DFT results

Formula & Symmetry & Case & experimental value & Method & Calculated band gap [eV] \\
\hline
SnSiGe & Cm & - & - & DFT (PBE) & 0.00 \\
ordered In0.75Ga0.25Se0.75S0.25 & P3m1 & - & - & r²SCAN+D4 & 0.91 \\
LiS & P6_3/mmc & - & - & DFT (r2SCAN) & 1.36 \\
W2SSe3 & C2/m & +3% biaxial strain in the (100) plane, other dimensions held & - & r²SCAN+D3(BJ) & 0.74 \\
TaBi2SbO8 & Cm & -0.75% biaxial strain in the (010) plane & - & DFT (PBE) & 2.70 \\
MgSeO & R3 & on the lattice of MgTeO & - & HSE06@PBE & 2.27 \\
CdBaOS & Cmcm & - & - & HSE06@PBE & 2.74 \\
InBiSe3 & - & atomically thin sheet, +0.75% biaxial strain in its plane & - & WC & 1.05 \\
TaW3Ag & Cm & +1% uniaxial strain along [001] & - & DFT (PBEsol) & 0.00 \\
Cd3Zn2O5 & R-3m & +2% uniaxial strain along [0001], other dimensions held & Cd0.6Zn0.4O (alloy, Fm-3m): optical gap = 3.0 eV (film, Transmission and reflection) & DFT (PBE) & 0.00 \\
alpha-GaAsO4 & P3121 & - & - & PBE0@PBE & 5.68 \\
WTi & Pm-3m & -2.4% uniaxial strain along [111] & - & RPBE & 0.00 \\
TiGeSi2N4O2 & P1 & +2% uniaxial strain along [010] & - & HSEsol & 3.98 \\
ordered Cd0.5Zn0.5Te & R3m & -0.75% biaxial strain in the (0001) plane & - & DFT (r2SCAN) & 1.45 \\
VTaN2 & P-6m2 & +2% biaxial strain in the (0001) plane & - & DFT (PBEsol) & 0.00 \\
CrTiC2 & R-3m & +1.5% biaxial strain in the (0001) plane & - & DFT (r2SCAN) & 0.00 \\
demicheleite-(I) (BiSI) & Pnma & - & optical gap = 1.56 eV (light polarised E parallel to c) & PBE0@PBE & 3.09 \\
β-GaS & P6_3/mmc & +1.5% uniaxial strain along [1-100] & unstrained GaS (P63/mmc): band gap = 2.5 eV & GW (G0W0 from PBE) & 2.25 \\
NbCrN2 & Imma & - & - & hybrid DFT (HSE06) & 0.00 \\
TiCaO3 & Pnma & on the lattice of CaMnO3 & unstrained TiCaO3 (perovskite, Pnma): band gap = 3.56 eV & DFT (PBE) & 2.50 \\
WHfO4 & Cmmm & -0.5% biaxial strain in the (001) plane & - & DFT (PBE) & 0.00 \\
Mn5Si3 & P6_3/mcm & -1% uniaxial strain along [11-20] & unstrained Mn5Si3 (P63/mcm): band gap = 0 eV (metallic, no gap) & DFT (PBEsol) & 0.00 \\
BiTaO4 & I41/amd & -3% uniaxial strain along [001] & unstrained BiTaO4 (P-1): band gap = 2.77 eV (powder, UV-visible diffuse reflectance) & DFT-LDA & 2.83 \\
CuAgAs2S2 & Pmn2_1 & +0.5% biaxial strain in the (001) plane & - & PBE+D3(BJ) & 0.00 \\
Al6N5P & Cm & on the lattice of Ga6N5P & - & hybrid DFT (HSE06) & 1.26 \\
MnGeO3 ilmenite & - & - & - & DFT-LDA & 1.07 \\
Mg2TiGeO6 & R3 & - & - & TPSS & 3.31 \\
ZnLiAs & F-43m & on the lattice of LiZnP & unstrained ZnLiAs (F-43m): band gap = 1.5 eV (direct) & B3PW91 & 2.06 \\
rock-salt AgCl & Fm-3m & +1.5% biaxial strain in the (110) plane & unstrained AgCl (rock-salt, Fm-3m): band gap = 3.3 eV (indirect) & DFT (r2SCAN) & 1.29 \\
In6PAs5 & P3m1 & -2.4% biaxial strain in the (0001) plane & - & DFT-LDA & 0.00 \\
chalcopyrite MgSiN2 & - & -2.25% uniaxial strain along [110] & unstrained MgSiN2 (wurtzite-type superstructure, orthorhombic, Pna21): band gap = 5.6 eV (powder, X-ray absorption and emission spectroscopy) & GLLB-SC & 6.41 \\
Ru4WNbTa2 & P4mm & at 4 GPa & - & DFT (r2SCAN) & 0.00 \\